Calculated properties

SevenNet-0 (machine-learned potential) predicts that RuCo2NiSi8 [C2/m] has an isotropic shear modulus μ (Hill approximation) of 14.44 GPa, a polycrystalline Young's modulus (Hill) of 41.98 GPa, a polycrystalline Poisson's ratio ν (Hill average) of 0.453, a longitudinal acoustic velocity (polycrystalline average) of 5.748 km/s, a polycrystalline transverse sound velocity of 1.678 km/s and an elastic Debye temperature θD of 238.9 K. DFT-LDA predicts that NbTi3Si4 [No. 47] has an atomic volume of 14 Å³/atom. DFT (PBEsol) predicts that MnCuZnAl [P4mm] has a density of states within about 0.4 eV of the Fermi energy of 0.458 states/eV per atom, an electron spin polarization in an energy window around EF of -20.96 % and a highest spin magnetic moment among all atomic sites of 2.735 μ_B. In experiments on MgZnO2 (alloy, P63mc), the band gap is 4.5 eV (film). WC predicts that MgZnO2 [No. 156] has a calculated minimum vertical band gap of 1.800 eV. DFT (PBEsol) predicts that PdPb4 [No. 68] (uniaxial strain ε = +1% along [010]) has a distance from Pd to its farthest first-shell neighbor of 2.906 angstrom and an average transverse strain of -0.348 %. Measurements on Ni3Fe (Pm-3m) find a C44 of 124 GPa (298 K) and an ordered moment of 2.75 μB (for Fe, neutron diffraction). optB86b-vdW predicts that L12 Ni3Fe [No. 221] has an elastic stiffness coefficient c44 of 134.9 GPa and a highest spin magnetic moment among all atomic sites of 2.833 μ_B. DFT (PBEsol) gives Ti2AgCu [No. 99] (+1.12% shear deformation between [001] and [100]) a ⟨dNN⟩ of 2.651 angstrom, a distance from silver to the closest atom in its first coordination shell of 2.662 angstrom and a distance from Ag to its farthest first-shell neighbor of 3.241 angstrom. HSEsol predicts that Ag4Br3Cl [No. 221] has a calculated minimum vertical band gap of 3.709 eV. DFT (PBEsol) predicts that layered LiMoO2 [No. 166] has a N(EF) of 0.235 states/eV per atom and a mean Fermi speed of 7.459 10⁵ m/s. GLLB-SC predicts that ZrSi2O6 [C222] has an average electron effective mass of 0.65 m0. DFT (r2SCAN) gives parascandolaite (KMgF3) an average electron effective mass of 0.52 m0. DFT-LDA gives WNbS4 [No. 187] a formation energy per atom of -1.1 eV per atom.